DFT results

According to PW91, fluorite-type CoSi2 [Fm-3m] has an average DOS within approximately ±0.2 eV of the Fermi level of 0.351 states/eV per atom and an average Fermi velocity of 7.382 10⁵ m/s.
According to r²SCAN, monoclinic HfTa2NbC4 [P2/m] (+3% shear strain between [010] and [001]) has a mean nearest-neighbour (NN) spacing of 2.227 angstrom.
At the PBE level, cubic Na2O [Pn-3m] shows a min. optical phonon freq. at Γ (imag. as negative) of 34.27 cm-1.
According to PBE, monoclinic Pd4GeSi3 [Pm] (-1% biaxial strain in the (010) plane) has a volume per atom of 15.4 Å^3/atom.
According to PET-MAD-S 1.6 (machine-learned potential), orthorhombic Nb3Mo3PtAl [Pmm2] has a Hill shear modulus of 98.15 GPa and an E_Hill of 250.7 GPa.
According to PBEsol, KInSe2 [I-42d] has a volume per atom of 31.9 Å^3/atom. As measured, KInSe2 (C2/c) has a volume of 31.17 Å³/atom (diffraction).
According to MACE-MPA-0 (machine-learned potential), tetragonal RhIr5Al6 [P4/mmm] has an incompressibility of 253 GPa.
At the revPBE level, RbSr3AsSe2 [P4/mmm] (-2% biaxial strain in the (001) plane) shows an average DOS within approximately ±0.2 eV of the Fermi level of 0.209 states/eV per atom.
At the HSE06@PBE level, tetragonal AlPO4 [I-4] shows a theoretical smallest valence-to-conduction band gap at the same k-point of 7.658 eV.
At the PBE level, tetragonal Ca2RuO4 [I4/mmm] shows a ΔHf of -2.10 eV atom⁻¹.
According to LDA, ScAlP2 [P3m1] has a ⟨ε∞⟩ of 9.197, a direction-averaged n(0) of 3.033 and a min. optical phonon freq. at Γ (imag. as negative) of 69.19 cm-1.
According to PBEsol, K3TaNb2O9 [Cm] (-1% biaxial strain in the (100) plane) has a cell parameter a of 5.710 angstrom, a cell parameter along the b axis of 5.601 angstrom, a unit-cell edge length c of 11.84 angstrom, a ρ of 5.510 g cm⁻³, a mean nearest-neighbour (NN) spacing of 2.096 angstrom and a shortest bond length from O to its first coordination sphere of 1.890 angstrom.
According to LDA, rhombohedral Sb [R-3m] (started as R-3m) has a volume per atom of 29.8 Å^3/atom. Experimentally, it has a volume of 30.21 Å³/atom (299 K, diffraction).
According to PBEsol, monoclinic Li3V3S5Se [Cm] has a cell parameter a of 17.13 angstrom, a cell parameter along the b axis of 3.296 angstrom, a unit-cell edge length c of 6.282 angstrom, a ρ of 3.866 g cm⁻³, a mean nearest-neighbour (NN) spacing of 2.368 angstrom and a conventional-cell β of 90.05 °.
At the PET-OMAD-S (machine-learned potential) level, rhombohedral Al2AsBi [R3m] shows a min. optical phonon freq. at Γ (imag. as negative) of 49.88 cm-1.
According to PET-OMAD-S (machine-learned potential), a sheet of MoSSe (+3.6% uniaxial strain along a shortest lattice vector, other dimensions held) has a min. optical phonon freq. at Γ (imag. as negative) of 195.9 cm-1.
According to HSE06, 2H-GaS has a theoretical smallest valence-to-conduction band gap at the same k-point of 2.647 eV. In experiments on GaS (P63/mmc), the smallest direct gap is 2.8 eV (298 K, approximate one-photon absorption edge).
At the PBE level, M'-LuTaO4 [P2/c] (at 5 GPa) shows a relative enthalpy ΔH vs. the P-4m2 polymorph of -173.9 meV/atom.
At the GFN1-xTB (tight binding) level, trigonal SnSi5C6 [P3m1] (+3% uniaxial strain along [0001]) shows a volume per atom of 11.8 Å^3/atom.
According to r²SCAN, KLaHf2O6 [Amm2] has a harmonic average of the effective mass of holes over crystal directions of 1.377 m_e.
According to PBEsol, trigonal YSc2In3N6 [P3m1] has a theoretical E_gap of 1.22 eV.
According to PBEsol, hexagonal Nb6AlSiC4 [P-6m2] has a ΔHf of -0.63 eV atom⁻¹.
At the PBE+D4 level, trigonal LiHgB2C2 [P-3m1] (at 4 GPa) shows an average DOS within approximately ±0.2 eV of the Fermi level of 0.237 states/eV per atom.
At the SevenNet-0+D3(BJ) (machine-learned potential) level, rock-salt GaN [Fm-3m] (-4.5% biaxial strain in the (001) plane) shows a strain energy Es of 37.07 meV/atom and a mean in-plane stress σ∥ (positive = tensile) of -15.76 GPa.